We ran rSCAN on Sr<sub>2</sub>ZrPbO<sub>6</sub> (strontium zirconium lead oxide) (No. 123) (remark: doubtful) and found that its direction-averaged hole mass m<sub>h</sub> (harmonic mean) is 1.276 m₀. We ran r2SCAN on Ni<sub>3</sub>GeSi<sub>2</sub> (No. 6) (+1% strain applied along the [001] axis) and found that its volume is 11.9 Å^3/atom. When CdO (cadmium oxide) (No. 129) (lattice fixed to that of SnO) is calculated with r²SCAN+rVV10, the density of electronic states g(E) within roughly 0.2 eV on either side of the Fermi level is 0.575 states/eV per atom. We ran PBE on CdSn<sub>3</sub>Te<sub>4</sub> (cadmium tin telluride) (No. 221) and found that its Hill-averaged Poisson ratio is 0.263, its v<sub>L</sub> (polycrystal) is 3.377 km s⁻¹, its S-wave velocity of the polycrystalline material is 1.915 km s⁻¹ and its Debye temperature (elastic) is 200.1 K. When Pt<sub>7</sub>Sb (platinum antimonide) (No. 225) is calculated with r²SCAN+SOC, the volume is 15.9 Å^3/atom. We ran r2SCAN on WMnSrBaO6 (F-43m, #216) (P = 4 GPa) and found that its computed band gap is 0.00 eV. We ran PBEsol on GaPO<sub>4</sub> (No. 62) (lattice fixed to that of InPO<sub>4</sub>) and found that its direction-averaged hole mass m<sub>h</sub> (harmonic mean) is 2.439 m₀. When unstrained GeS (Pnma) is measured, the band gap is 1.65 eV. We ran PBE on GeS (No. 160) (+2% strain applied along the [0001] axis) and found that its computed band gap is 0.54 eV. We ran PBEsol on KTiHf<sub>2</sub>O<sub>6</sub> (potassium titanium hafnium oxide) (No. 38) and found that its volume is 13.5 Å^3/atom. When Ti2SiGe (P2/m) is calculated with r2SCAN, the volume is 15.2 Å^3/atom. We ran GFN1-xTB (tight binding) on GeSi2N4 (P21/m) (+0.5% uniaxial strain along [001]) and found that its computed band gap is 3.64 eV. When intermetallic MnPt<sub>6</sub>Ni<sub>5</sub> (No. 123) ((001) plane strained biaxially by +2%, remaining dimensions unchanged) is calculated with PET-OMat-S (machine-learned potential), the energy difference ΔE with respect to the unstrained lattice is 10.04 meV/atom and the half-trace of the in-plane stress tensor (compression negative) is 3.754 GPa. When GeSi<sub>3</sub>O<sub>8</sub> (No. 143) is calculated with PBEsol, the a-axis length is 5.084 angstrom, the cell length c is 8.753 angstrom, the density ρ is 2.415 g cm⁻³ and the average distance from each atom to its closest neighbor is 1.626 angstrom. We ran PBEsol on SrPbRu<sub>2</sub>O<sub>6</sub> (strontium lead ruthenium oxide) (No. 121) ((110) plane strained biaxially by +2%, remaining dimensions unchanged) and found that its average distance from each atom to its closest neighbor is 2.111 angstrom, its minimum first-shell distance around O is 1.980 angstrom and its maximum first-shell O–neighbour separation r<sub>max</sub> is 2.027 angstrom. We ran PET-OMat-S (machine-learned potential) on intermetallic Fe<sub>2</sub>CoPt<sub>2</sub>Ni<sub>3</sub> (No. 25) and found that its volume is 12.4 Å^3/atom. When In<sub>3</sub>AsSb<sub>2</sub> (No. 119) is calculated with LDA, the a-axis length is 4.478 angstrom, the cell length c is 18.89 angstrom, the density ρ is 5.812 g cm⁻³ and the average distance from each atom to its closest neighbor is 2.718 angstrom. When GeSc<sub>2</sub>SeTe<sub>3</sub> (No. 44) is calculated with BLYP, the computed band gap is 0.22 eV. We ran PBE on Co3Pt3C (Fd-3m) and found that its E<sub>form</sub> is 0.26 eV per atom. When Al4PSbAs2 (I-4) (+2.4% biaxial strain in the (110) plane) is calculated with r2SCAN, the volume is 24.6 Å^3/atom. We ran MEAM (force field) on MnFeCo2Ni4 (Pmm2) (+3.6% uniaxial strain along [001]) and found that its volume is 11.4 Å^3/atom. When a sheet of Bi2AsSb3Se4Te5 (+2.4% uniaxial strain along a shortest lattice vector) is calculated with LDA, the energy difference ΔE with respect to the unstrained lattice is 3.426 meV/atom and the in-plane uniaxial stress (+ tensile, − compressive) is 1.548 N/m. When HgZnSe<sub>2</sub> (mercury zinc selenide) (No. 156) (+0.8% equibiaxial strain in (10-10)) is calculated with PBEsol, the volume is 25.8 Å^3/atom. We ran PBE on Co<sub>3</sub>PO<sub>4</sub>F<sub>3</sub> (No. 146) and found that its E<sub>form</sub> is -1.40 eV per atom. We ran PBEsol+D3(BJ) on LiC (lithium carbide) (No. 71) (+2% equibiaxial strain in (010)) and found that its direction-averaged hole mass m<sub>h</sub> (harmonic mean) is 1.605 m₀, its energy difference ΔE with respect to the unstrained lattice is 2.839 meV/atom and its half-trace of the in-plane stress tensor (compression negative) is 1.965 GPa. In experiments on LaScO3 (Pnma), the band gap is 6.0 eV (onset of optical conductivity). When orthorhombic LaScO<sub>3</sub> is calculated with PBEsol, the computed minimum direct energy gap is 3.973 eV. When BiVS<sub>4</sub> (bismuth vanadium sulfide) (No. 10) (+2% equibiaxial strain in (100)) is calculated with PBE+D3(BJ), the density of electronic states g(E) within roughly 0.2 eV on either side of the Fermi level is 0.378 states/eV per atom, the DOS spin polarization near E<sub>F</sub> is 42.11 %, the energy difference ΔE with respect to the unstrained lattice is 6.752 meV/atom and the half-trace of the in-plane stress tensor (compression negative) is 2.770 GPa. We ran PBE on In<sub>2</sub>AlNAs<sub>2</sub> (No. 44) and found that its lowest Γ-point phonon frequency excluding acoustic modes (imaginary reported as negative) is 44.65 cm-1. We ran PBEsol on CdSnGe2O7 (C2) (-1% uniaxial strain along [100]) and found that its average electron effective mass is 0.24 m₀. We ran PET-OMat-S (machine-learned potential) on Cr<sub>3</sub>GaP (chromium gallium phosphide) (No. 113) and found that its lowest Γ-point phonon frequency excluding acoustic modes (imaginary reported as negative) is -75.98 cm-1. We ran r2SCAN on Cd<sub>3</sub>Se<sub>2</sub>Te (No. 156) and found that its volume is 30.9 Å^3/atom. When MnZnHf<sub>2</sub>O<sub>6</sub> (manganese zinc hafnium oxide) (No. 146) is calculated with PBEsol (remark: doubtful: it includes the strain energy of another functional's geometry), the E<sub>form</sub> is -2.56 eV per atom. In experiments on unstrained Y2Mn2O7 (Fd-3m), the saturation moment per atom is 0.4818 μB (powder, 5 K, magnetization versus field). We ran PBEsol on pyrochlore Y<sub>2</sub>Mn<sub>2</sub>O<sub>7</sub> ((001) plane strained biaxially by +1.5%, remaining dimensions unchanged) and found that its net magnetic moment μ is 0.55 μB per atom.